We ran PBEsol on ZrHfS4 (Cmmm, orthorhombic) and found that its volume is 22 Å³ per atom. We ran rev-vdW-DF2 on SnGeO2 (P4/nmm, tetragonal) (+1.5% biaxial strain in the (001) plane) and found that its volume is 16 Å³ per atom. Experiment gives ZrO2 (P42/nmc) a volume of 11.13 Å³/atom (diffraction). We ran rigid-ion Morse (force field) on ZrO2 (P42/nmc) (remark: doubtful) and found that its volume is 11 Å³ per atom. We ran r2SCAN on LuCuSn (P63mc) (+0.8% biaxial strain in the (10-10) plane) and found that its volume is 21 Å³ per atom. We ran PBEsol on Sn2Si3 (Imm2, orthorhombic) (+1% biaxial strain in the (100) plane) and found that its volume is 26 Å³ per atom. We ran PBEsol on Sr2HfZrN4 (C2/m, monoclinic) and found that its volume is 14 Å³ per atom. We ran GFN1-xTB (tight binding) on PbSi3C2Ge2 (P3m1, trigonal) and found that its volume is 17 Å³ per atom. We ran LAK on CuIn (P-6m2, hexagonal) and found that its volume is 19 Å³ per atom. Experiment gives SnSe (Fm-3m) a volume of 27.27 Å³/atom (diffraction). We ran PBE on rock-salt SnSe (Fm-3m, cubic) and found that its volume is 28 Å³ per atom. When HfNbN2 (Cm, monoclinic) is calculated with PBEsol, the volume is 11 Å³ per atom. We ran PBE on GaAl3N4 (Pmm2, orthorhombic) and found that its volume is 11 Å³ per atom. When unstrained AlSb (F-43m) is measured, the volume is 28.86 Å³/atom (diffraction). When B3 AlSb (+2% biaxial strain in the (001) plane) is calculated with r2SCAN, the volume is 30 Å³ per atom. In experiments on BaNiS2 (P4/nmm), the volume is 21.82 Å³/atom (diffraction). We ran r2SCAN on BaNiS2 (P4/nmm, tetragonal) and found that its volume is 22 Å³ per atom. We ran MACE-MPA-0 (machine-learned potential) on ZrRu6Si6 (P6/mmm) and found that its volume is 14 Å³ per atom. We ran RPBE on NiAs2O6 (P-31m, trigonal) and found that its volume is 11 Å³ per atom. We ran PBEsol on GeSnSSe (R3m, rhombohedral) (-1% biaxial strain in the (0001) plane) and found that its volume is 22 Å³ per atom. When GaBP2 (R3m, rhombohedral) is calculated with PW91, the volume is 16 Å³ per atom. We ran PET-MAD-S 1.6 (machine-learned potential) on MgZn3O4 (P3m1, trigonal) (+3% biaxial strain in the (0001) plane) and found that its volume is 12 Å³ per atom. Measurements on Sc (Fm-3m) find a volume of 23.41 Å³/atom (diffraction). When Sc (Fm-3m, cubic) is calculated with MACE-MPA-0 (machine-learned potential), the volume is 25 Å³ per atom. We ran PBEsol on MgZn5S6 (R3, rhombohedral) and found that its volume is 20 Å³ per atom. When TaW2MoS8 (Pmm2, orthorhombic) is calculated with PBE+D3(BJ), the volume is 18 Å³ per atom. In the lab, Cd (P63/mmc) shows a volume of 21.59 Å³/atom (diffraction). We ran PET-OMAD-S (machine-learned potential) on hcp Cd (P63/mmc, hexagonal) and found that its volume is 21 Å³ per atom. When Pb2SSe (P3m1, trigonal) is calculated with PBEsol, the volume is 33 Å³ per atom. We ran GFN1-xTB (tight binding) on GaIn5N6 (P3m1, trigonal) (+3% biaxial strain in the (11-20) plane) and found that its volume is 17 Å³ per atom.